Crystal	Symmetry	Method	Volume [Å³/atom]	experimental value
orthorhombic Zn5S3Se2	Immm, No. 71	DFT (r2SCAN)	17.2	-
Sr2MgSn	Fm-3m	r2SCAN+D3(BJ)-ATM	32.9	-
rhombohedral NaBaSr3Ta3O12	R-3m, No. 166	MACE-MPA-0 (machine-learned potential)	14.1	-
L12 ScRh3	-	DFT (r2SCAN)	14.8	volume 14.83 Å³/atom (diffraction)
orthorhombic platinum(II) sulfate (PtSO4)	Cmcm, No. 63	r2SCAN+D3(BJ)	11.4	-
orthorhombic TaRh2	Cmmm, No. 65	DFT (r2SCAN)	14.9	-
monoclinic ScSbS3	P21/m, No. 11	HSE06+D3(BJ)	22.0	-
monoclinic SrCaSiGeN2	Pm, No. 6	DFT (PBEsol)	16.3	-